Calculated properties

ThBi2 (space group P4/nmm)
functional: GGA-PBEsol
V/N: 31.0 Å³/atom
observed: volume 31.27 Å³/atom (diffraction)

cubic PbHfO3, pressurized to 5 GPa
functional: SevenNet-l3i5 (machine-learned potential)
compression modulus: 187 GPa
observed: PbHfO3 (orthorhombic perovskite, Pbam) at ambient pressure: bulk modulus 142 GPa

Mg4GeSiO8 (space group F-43m)
functional: GGA-PBEsol
calculated direct gap Eg,dir: 3.895 eV

ordered TiSi0.5Ge0.5 (space group Pmmm), (001)-plane biaxial strain: +1%
functional: GGA-PBE
DOS within ~0.2 eV of EF: 0.601 states/eV per atom
strain energy per atom: 1.544 meV/atom
mean in-plane normal stress in the tension-positive convention: 1.518 GPa

Cd2ZnSTe2 (space group Imm2), under biaxial strain of +2% in the (001) plane, other dimensions fixed
functional: LDA
strain energy per atom: 7.340 meV/atom
mean in-plane normal stress in the tension-positive convention: 2.207 GPa

Sc2AgSnN4 (space group P-6m2)
functional: SCAN
calculated E_gap: 0.00 eV

CaIn2Si2 (space group P4mm), (001)-plane biaxial strain: +2%
functional: PET-MAD-S 1.6 (machine-learned potential)
strain energy per atom: 5.671 meV/atom
mean in-plane normal stress in the tension-positive convention: 1.555 GPa

KRbCu2O3 (space group R-3m)
functional: MACE-MPA-0 (machine-learned potential)
V/N: 25.5 Å³/atom